Simulation summary

Within SG4, chalcopyrite beryllium silicon nitride is found to have a volume of 8.3 Å³ per atom. In the lab, BeSiN2 (Pna21) shows a volume of 8.36 Å³/atom (diffraction). Within HISS, a tin substitutional on aluminum (Sn_{Al}) (site 2 of 2) in In3AlN4 in P3m1 (25% Sn) is found to have a calculated gap between filled and empty levels of 0.000 eV. the (110) Fr4HfTe4 surface in I-42m (5.5 Å film) was studied in r²SCAN, where its surface energy equals 0.19 J/m². HfTe in I41md was studied in r²SCAN, where its volume equals 23.4 Å³ per atom. SnGeS3 in P21/c was studied in r2SCAN+rVV10, where its mean electron effective mass equals 1.05 electron masses. Ti2TaNbC4 in Pmmm was studied in OFR2, where its density of states within about 0.4 eV of the Fermi level equals 0.283 states/eV per atom. Within DFT-LDA, La16Sb4Se11S in Fmm2 is found to have a density of states within about 0.4 eV of the Fermi level of 0.501 states/eV per atom. The (110) surface of Co2Si in Pnma (8.8 Å film) was studied in HSE (remark: doubtful: it includes the strain energy of another functional's geometry), where its surface energy equals 1.59 J/m². A neutral O vacancy (site 2 of 5) in MgCrO4 in C2/m (24-atom cell, from the pure elements) was studied in HSE, where its formation energy equals 2.34 eV. Within r2SCAN+D3(BJ), a neutral missing silver atom (v_{Ag}) (site 1 of 2) in Au4Ag3Al in P4/mmm (32-atom cell) is found to have a density of states within about 0.4 eV of the Fermi level of 0.274 states/eV per atom. Within r²SCAN, a copper substitutional on nickel (Cu_{Ni}) in NbIrNiZn in I-4m2 (1 in 8) (remark: doubtful: the average over energy may be far from the value at the Fermi level itself, and can even change the other way) is found to have a density of states within about 0.4 eV of the Fermi level of 0.531 states/eV per atom. the (0001) Cs2ThI6 surface in P-3m1 (13.7 Å film) was studied in r2SCAN+D4, where its ionization potential equals 6.13 eV. The (010) surface of CsZnAs in C2/m (8.3 Å film) was studied in LDA+U, where its ionization potential equals 2.81 eV. Within GGA-PBEsol, a cadmium substitutional on indium (Cd_{In}) in Ti2InN in P63/mmc (1 in 8) is found to have a density of states within about 0.4 eV of the Fermi level of 0.519 states/eV per atom. the (11-20) CsScS2 surface in R3m (5.7 Å film) was studied in DFT-LDA (remark: doubtful: it includes the strain energy of another functional's geometry), where its surface energy equals 0.65 J/m². Within GGA-PBEsol, a neutral missing platinum atom (v_{Pt}) in RhPt2Zn in I4/mmm (32-atom cell, from the pure elements) is found to have a formation energy of 1.55 eV. An arsenic substitutional on silicon (As_{Si}) in Pd2Si (palladium silicide) in Fm-3m (1 in 8) was studied in revTPSS, where its density of states within about 0.4 eV of the Fermi level equals 0.511 states/eV per atom. Within PBEsol+DMFT, Zr4VCN4 in I4mm is found to have a largest lasting moment of a d shell in the paramagnet of 2.251 μB and a largest instantaneous moment of a d shell of 2.601 μB. The (110) surface of Zr5C2N3 in I4/mmm (9.2 Å film) was studied in r2SCAN+rVV10, where its density of states within about 0.2 eV of the Fermi level equals 0.203 states/eV per atom. A neutral missing nitrogen atom (v_{N}) (next to 2 In, 3 Sc and 1 Y) in YSc4InN6 in Pm (24-atom cell, from the pure elements) was studied in SevenNet-0 (machine-learned potential), where its formation energy equals 2.60 eV. the (100) Rh3In surface in I4/mmm (5.9 Å film) was studied in r²SCAN, where its work function equals 4.80 eV. RuNi2Cu2 in R-3m was studied in GGA-PBEsol, where its formation energy equals 0.08 eV per atom. A neutral copper interstitial (Cu_{i}) in BaCu2Si in Pmmn (32-atom cell, from the pure elements) was studied in HSE (remark: doubtful: it includes the strain energy of another functional's geometry), where its formation energy equals 1.69 eV. A neutral Pt-on-Ag antisite (site 1 of 2) in Pt3Ag4 in R3 (28-atom cell) was studied in GGA-PBEsol, where its density of states within about 0.4 eV of the Fermi level equals 0.699 states/eV per atom. Within SOGGA, the (100) SrMg2PtIn surface in I4mm (8.7 Å film) is found to have a work function of 3.34 eV. Within GGA-PBEsol, a neutral missing indium atom (v_{In}) in Sc4InBiN2 in P-6m2 (32-atom cell) is found to have a density of states within about 0.4 eV of the Fermi level of 0.522 states/eV per atom. Within BEEF-vdW, the (010) Sc7Ge2Te2 surface in Imm2 (13.7 Å film) is found to have a work function of 3.91 eV. the (0001) 1T-Li2NiO2 surface (4.9 Å film) was studied in PBEsol+U, where its electron affinity equals 0.64 eV. The (100) surface of SrCuPtGe2 in I-4m2 (12.9 Å film) was studied in HSE (remark: doubtful: it includes the strain energy of another functional's geometry), where its surface energy equals 0.90 J/m². Within r²SCAN, I substituting for Br in Cs2AgBiBr6 in I4/mmm (1 in 18) is found to have a lattice constant a of 8.072 Å, a lattice constant c of 11.34 Å, a mean distance from the doped site to its 2 nearest neighbours of 2.946 Å and a change in volume per atom of 1.363 %. A zinc substitutional on silver (Zn_{Ag}) in SrAg2GaSn in I4mm (1 in 10) was studied in HSE, where its density of states within about 0.4 eV of the Fermi level equals 0.349 states/eV per atom. PdNi in P3m1 was studied in GGA-PBEsol, where its net magnetic moment equals 0.50 μB per atom.